In experiments on AgGaTe2 (I-42d), the volume is 29.51 Å³/atom (diffraction). With rVV10, we obtain for silver gallium telluride (space group P3m1, trigonal) a volume of 30.7 Å³ per atom. With LDA, we obtain for Nb2CrMn intermetallic (space group Fm-3m, cubic) (uniaxial strain ∥ [001]: -2%) a volume of 13.6 Å³ per atom. With PBEsol, we obtain for K2MgGeSe4 (space group I-42m, tetragonal) (+1.2% equibiaxial strain in (110)) a volume of 26.6 Å³ per atom. In the lab, HfPtSi (Pnma) at ambient pressure shows a volume of 15.91 Å³/atom (diffraction). Calculations on HfPtSi (hafnium platinum silicide) (space group F-43m, cubic) (at a pressure of 5 GPa) with PBEsol yield a volume of 17.8 Å³ per atom. Experiment gives unstrained Sb2Se3 (Pnma) a volume of 27.09 Å³/atom (diffraction). With rVV10, we obtain for orthorhombic antimony selenide (space group Pnma, orthorhombic) (uniaxial strain ∥ [001]: -1%) a volume of 28.8 Å³ per atom. With SCAN+rVV10, we obtain for CdZn2Te3 (cadmium zinc telluride) (space group P3m1, trigonal) (at a pressure of 1.5 GPa) a volume of 29.1 Å³ per atom. With PET-OMat-S (machine-learned potential), we obtain for sodium aluminate (space group I-42d, tetragonal) a volume of 12.6 Å³ per atom. With EAM (force field), we obtain for Zr4AgCu intermetallic (space group P4/mmm, tetragonal) (remark: doubtful: it relaxed to a cell whose proportions differ from the given one's by over 8%) a volume of 19.9 Å³ per atom. Calculations on ZrRhPdAu intermetallic (space group Pmmm, orthorhombic) (uniaxial strain ∥ [010]: -1.6%) with r2SCAN yield a volume of 16.2 Å³ per atom. Calculations on Y2S2Se (space group R-3m, rhombohedral) with PET-OMAD-S+D3(BJ) (machine-learned potential) yield a volume of 24.2 Å³ per atom. Calculations on Ag6AsPS8 (space group Pm) with r2SCAN yield a volume of 22.0 Å³ per atom. With PBEsol, we obtain for K3MoO3F3 (space group R3, rhombohedral) a volume of 17.0 Å³ per atom. Calculations on Mg3Ni5PdSb3 (magnesium nickel palladium antimonide) (space group Imm2, orthorhombic) with r2SCAN yield a volume of 14.8 Å³ per atom. With r2SCAN, we obtain for YLu2TaO7 (yttrium lutetium tantalum oxide) (space group Cmcm, orthorhombic) a volume of 12.8 Å³ per atom. When HgSe (F-43m) is measured, the volume is 28.15 Å³/atom (diffraction). With AM05, we obtain for mercury selenide (space group P42/mnm, tetragonal) a volume of 30.9 Å³ per atom. With PBEsol, we obtain for Mg6In2N (magnesium indium nitride) (space group P4/mmm, tetragonal) a volume of 19.0 Å³ per atom. With HSE12+SOC, we obtain for Sr2Mg2Au2SiGe3 (space group C2, monoclinic) a volume of 21.3 Å³ per atom. Calculations on Zr4NiGe (zirconium nickel germanide) (space group I422, tetragonal) with vdW-DF3-opt2 yield a volume of 18.9 Å³ per atom. With SevenNet-0+D3(BJ) (machine-learned potential), we obtain for SrLa2Se2F4 (space group I4/mmm, tetragonal) a volume of 18.8 Å³ per atom. With WC, we obtain for Nb2Ga intermetallic (space group I4/mmm, tetragonal) a volume of 16.8 Å³ per atom. With r2SCAN+rVV10, we obtain for YSeI (space group Pmmn, orthorhombic) a volume of 35.1 Å³ per atom. Calculations on TiRhCuAl intermetallic (space group F-43m, cubic) with PBEsol yield a volume of 13.6 Å³ per atom. In experiments on ScNi5 (P6/mmm), the volume is 12.34 Å³/atom (diffraction). Calculations on ScNi5 intermetallic (space group F-43m, cubic) with LDA yield a volume of 11.5 Å³ per atom. Calculations on ScAgZnSn intermetallic (space group Pmmm, orthorhombic) with HSE06 yield a volume of 19.5 Å³ per atom.